C6H8ClNO (P21/c): calculated and measured properties

Volume: calculated: r2SCAN+rVV10 9.49 Å³/atom | lab: 9.97 Å³/atom (173 K, diffraction); 9.85 Å³/atom (173 K, diffraction)